First-principles data

Within DFT-r2SCAN, Hf₃N₄ in Pnma, No. 62 is found to have a cell volume per atom of 12 Å³ per atom. As measured, Hf3N4 (I-43d) has a volume of 10.75 Å³/atom (diffraction).
NiCu2GeP4 in I4/mmm was studied in r2SCAN+rVV10, where its total magnetic moment per atom equals 0.0 μB per atom.
Within DFT-r2SCAN, WFe₂Zn in Fm3̄m, No. 225 is found to have a largest atomic magnetic moment of 2.41 μ_B, a magnetization of 0.00 T, an absolute value of the spin polarization at EF of 0.00 % and a lowest energy among non-FM spin configurations, referenced to FM of -315 meV per magnetic atom.
Within DFT-r2SCAN, Ba₂HfNbTe₆ in P2₁, No. 4 is found to have a ρ of 6.16 g/cc, a decomposition energy (negative if stable) of 53 meV per atom and an energy of cohesion of 4.31 eV/atom.
Within DFT-r2SCAN, Fe₆Pd in C2/m, No. 12 is found to have a ρ of 8.47 g/cc, a decomposition energy (negative if stable) of 15 meV per atom, an energy of cohesion of 4.61 eV/atom and a Fermi-level density of states of 0.43 per eV per atom.
MnRuIrSi in F4̄3m, No. 216 was studied in DFT-r2SCAN, where its cell volume per atom equals 13 Å³ per atom.
Co₄AgZn₅ in C222₁, No. 20 was studied in DFT-PBEsol, where its rigidity modulus equals 61 GPa and its Young's modulus of elasticity equals 162 GPa.
Mn₂FeAl₂ in I4/mmm, No. 139 was studied in DFT-r2SCAN, where its total magnetic moment per atom equals 0.0 μB per atom.